At the MACE-MPA-0 (machine-learned potential) level, γ-nickel orthosilicate shows a volume of 10 Å3/atom. In experiments on Ni2SiO4 (Fd-3m), the volume is 9.30 Å³/atom (293 K, diffraction).
At the PET-OMat-S (machine-learned potential) level, germanium carbide [P3m1, #156] shows a volume of 13 Å3/atom.
According to HSE06, LuY$_{7}$C$_{3}$N [R3m, #160] (under 3 GPa pressure) has a volume of 21 Å3/atom.
At the PET-MAD-S 1.6+D3(BJ) (machine-learned potential) level, C$_{6}$H$_{8}$F$_{4}$Hg$_{2}$N$_{2}$ [P$\bar{1}$, #2] shows a volume of 10 Å3/atom.
At the rev-vdW-DF2 level, TaW$_{3}$S$_{2}$Se$_{4}$Te$_{2}$ [P3m1, #156] (P3m1 configuration, 4% heteroatomic pairs) shows a volume of 21 Å3/atom.
According to PBEsol, Fe10CoPd [C2/m] has a volume of 11 Å3/atom.
According to PBEsol, Zn$_{4}$CoY [F$\bar{4}$3m, #216] (under 5 GPa pressure) has a volume of 14 Å3/atom.
According to PBEsol+D3(BJ), BaGe2 [P-3m1] has a volume of 26 Å3/atom. Experimentally, BaGe2 (I41/amd) has a volume of 27.76 Å³/atom (diffraction).
According to r2SCAN, Fe$_{2}$MnScC [P4/mmm, #123] (remark: doubtful) has a volume of 13 Å3/atom.
According to PBEsol, GaMgSiN$_{3}$ [Cc, #9] has a volume of 11 Å3/atom.
At the r2SCAN level, Ta$_{2}$PbBaO$_{6}$ [P4/mmm, #123] (biaxial ε$_{∥}$ = +2%, (001) plane) shows a volume of 14 Å3/atom.
At the r2SCAN level, NaSbSeTe [R3m, #160] shows a volume of 29 Å3/atom.